{"compound": "C54 Al2Ru", "method": "rev-vdW-DF2", "lowest ω_opt(Γ) (< 0 if imaginary) [1/cm]": 122.8}
{"compound": "monoclinic NbCrSr2O6", "space_group": "C2/m", "system": "ε_[010] = +1%, uniaxial", "method": "PBEsol", "remark": "not the ground state", "largest atomic spin magnetic moment [μB]": 2.343, "strain energy [meV atom⁻¹]": 0.923, "stress along the uniaxial loading direction (positive for tension) [GPa]": 2.474}
{"compound": "tetragonal Rb2SeO2F4", "space_group": "I4/mmm", "method": "SevenNet-0 (machine-learned potential)", "volume per atom [Å³/atom]": 18.8}
{"compound": "trigonal LaY", "space_group": "P-3m1", "method": "HSE06", "lowest ω_opt(Γ) (< 0 if imaginary) [1/cm]": 39.28}
{"compound": "orthorhombic SO2", "space_group": "Aea2", "method": "r2SCAN+D3(BJ)", "remark": "doubtful", "volume per atom [Å³/atom]": 17.4, "experiment": "volume 18.45 Å³/atom (143 K, diffraction)"}
{"compound": "tetragonal ordered LiIn0.5Ga0.5S2", "space_group": "I-4", "method": "SCAN0", "calculated band gap [eV]": 4.64}
{"compound": "rhombohedral Ca2AsPS6", "space_group": "R3", "method": "HSE06+D3(BJ)", "calculated smallest valence-to-conduction band gap at the same k-point [eV]": 3.420}
{"compound": "trigonal Ga4InBAs6", "space_group": "P3m1", "method": "r2SCAN", "lowest ω_opt(Γ) (< 0 if imaginary) [1/cm]": 36.96}
{"compound": "orthorhombic B3PN2", "space_group": "Cmcm", "method": "r2SCAN", "remark": "doubtful", "average ε∞": 6.351, "directionally averaged long-wavelength refractive index": 2.520}
{"compound": "orthorhombic Ba4AsCl5", "space_group": "Immm", "method": "N12", "remark": "doubtful: it includes the strain energy of another functional's geometry", "formation energy [eV per atom]": -2.12}
{"compound": "rhombohedral Cd4RbP2As", "space_group": "R-3m", "system": "+1.5% isotropic strain within the (0001) plane", "method": "BEEF-vdW", "volume per atom [Å³/atom]": 27.9}
{"compound": "LaPtSi3", "space_group": "I4mm", "system": "on the lattice of LaPtGe3", "method": "PET-OMAD-S (machine-learned potential)", "remark": "without LO-TO splitting", "maximum zone-center phonon frequency (no LO-TO splitting) [1/cm]": 325}
{"compound": "orthorhombic Nb2Sr2O7", "space_group": "Cmc21", "method": "PBEsol", "length of lattice vector a [Å]": 3.950, "lattice constant b [Å]": 26.83, "lattice parameter c [Å]": 5.687, "crystallographic density Dx [g/cm³]": 5.213, "average nearest-neighbour interatomic distance [Å]": 2.010, "experiment": "a = 3.933, b = 26.726, c = 5.683 Å (on the paper's own axes), density 5.206 g/cm³ (from XRD lattice parameters)"}
{"compound": "rhombohedral HfMgO3", "space_group": "R3c", "method": "PET-OMAD-S (machine-learned potential)", "volume per atom [Å³/atom]": 11.3}
{"compound": "KRb2VO4", "space_group": "I-42m", "system": "at 2.5 GPa", "method": "r2SCAN+D3(BJ)-ATM", "remark": "without LO-TO splitting", "maximum zone-center phonon frequency (no LO-TO splitting) [1/cm]": 842}
{"compound": "tetragonal ordered Mg0.5Zn0.5O", "space_group": "P-4m2", "system": "pressurized to 1.5 GPa", "method": "DSH", "calculated band gap [eV]": 5.14, "experiment": "Mg0.5Zn0.5O (alloy): band gap 4.5 eV (film, metastable solid solution)"}
{"compound": "monoclinic Al3Sb2As", "space_group": "Cm", "method": "HSE06", "calculated band gap [eV]": 1.23}
{"compound": "cubic TiLi3NaS4", "space_group": "P-43m", "method": "PBEsol", "single-crystal elastic constant C44 [GPa]": 4.65, "Poisson's ratio from the Hill-averaged bulk and shear moduli": 0.347, "vL (polycrystal) [km s⁻¹]": 4.419, "S-wave velocity of the polycrystalline material [km s⁻¹]": 2.139, "Debye temperature from elastic wave velocities [K]": 253.7}
{"compound": "CaMg2Ag2", "space_group": "I4/mmm", "system": "+1% biaxial strain in the (100) plane", "method": "r2SCAN", "lowest ω_opt(Γ) (< 0 if imaginary) [1/cm]": 80.92}
{"compound": "hexagonal Cu2Pt3Ba", "space_group": "P6/mmm", "method": "HSE06", "single-crystal elastic constant C33 [GPa]": 229.6, "single-crystal elastic constant C44 [GPa]": 54.86, "Poisson's ratio from the Hill-averaged bulk and shear moduli": 0.294, "vL (polycrystal) [km s⁻¹]": 4.038, "S-wave velocity of the polycrystalline material [km s⁻¹]": 2.180, "Debye temperature from elastic wave velocities [K]": 275.7}
{"compound": "monoclinic ordered K1.5Rb0.5GeAs2", "space_group": "Cm", "system": "ε_[100] = +1%, uniaxial", "method": "r2SCAN", "lowest ω_opt(Γ) (< 0 if imaginary) [1/cm]": 59.95}
{"compound": "trigonal ordered In0.25Al0.75P0.75Sb0.25", "space_group": "P3m1", "method": "r2SCAN", "remark": "doubtful", "CBM effective mass [m0]": 0.35}
{"compound": "orthorhombic AlB2N3", "space_group": "Imm2", "system": "+1% isotropic strain within the (010) plane", "method": "r2SCAN", "longest N bond length in the first coordination shell [Å]": 1.656, "perpendicular strain ε⊥ along the (010) normal [%]": -0.392}
{"compound": "monoclinic Ir3Rb2CsSe6", "space_group": "Cm", "method": "PBEsol", "remark": "doubtful", "reciprocal of the direction-averaged inverse hole effective mass [m0]": 0.837}
{"compound": "orthorhombic Al2PtRh", "space_group": "Cmmm", "system": "in the RhNiAl2 lattice", "method": "PBEsol", "remark": "without LO-TO splitting", "maximum zone-center phonon frequency (no LO-TO splitting) [1/cm]": 375}
{"compound": "B2 YZn", "space_group": "Pm-3m", "system": "at 2 GPa", "method": "PBEsol", "bulk modulus B0 [GPa]": 74, "experiment": "YZn (Pm-3m) at ambient pressure: bulk modulus 64.2 GPa (single crystal, from single-crystal elastic constants)"}
{"compound": "Li2BeSi", "space_group": "F-43m", "method": "PET-OMAD-S (machine-learned potential)", "VRH shear modulus G [GPa]": 51.87, "Hill-averaged Young's modulus [GPa]": 122.8, "single-crystal elastic constant C11 [GPa]": 115.7, "single-crystal elastic constant C12 [GPa]": 39.12, "single-crystal elastic constant C44 [GPa]": 63.59, "Poisson's ratio from the Hill-averaged bulk and shear moduli": 0.183}
{"compound": "rhombohedral ScAg2NaCl6", "space_group": "R3", "method": "PET-OMat-S (machine-learned potential)", "VRH shear modulus G [GPa]": 6.47, "Hill-averaged Young's modulus [GPa]": 17.98, "single-crystal elastic constant C11 [GPa]": 37.67, "single-crystal elastic constant C12 [GPa]": 23.60, "single-crystal elastic constant C13 [GPa]": 22.30, "single-crystal elastic constant C33 [GPa]": 34.64}
{"compound": "MgZn2Sc2O6", "space_group": "R3m", "system": "on the lattice of MgZn2In2O6", "method": "r2SCAN", "remark": "without LO-TO splitting", "maximum zone-center phonon frequency (no LO-TO splitting) [1/cm]": 638}
{"compound": "cubic SnIrTiLi", "space_group": "F-43m", "method": "PBEsol", "formation energy [eV per atom]": -0.71}
{"compound": "V8Pt", "space_group": "I4/mmm", "method": "MACE-MPA-0 (machine-learned potential)", "formation energy [eV per atom]": -0.18}
{"compound": "monoclinic ZrCu2STe2", "space_group": "C2/m", "method": "MS-B86bl", "remark": "doubtful: it includes the strain energy of another functional's geometry", "formation energy [eV per atom]": -0.66}